Calculated properties

Compound & Space group & Case & Functional & V0 (LDA) [Å^3/atom] & Energy of formation ΔEf (DFT-LDA) [eV/atom] & observed \\
\hline
potassium copper molybdenum oxide (K₃CuMo₂O₈) & C2/c, monoclinic & compare: mixture & DFT (LDA) & 14.91 & -2.091 & - \\
Li-In-Bi compound LiIn₃Bi & P4mm, tetragonal & compare: mixture & DFT (LDA) & 23.66 & -0.166 & - \\
hexagonal NiSb & - & compare: elements & DFT (LDA) & 16.38 & -0.325 & volume 17.28 Å³/atom (diffraction), formation enthalpy -68 kJ/mol \\
calcium lanthanum rhodium phosphide (CaLaRh₂P₂) & Imm2, orthorhombic & compare: mixture & DFT (LDA) & 18.88 & -1.169 & - \\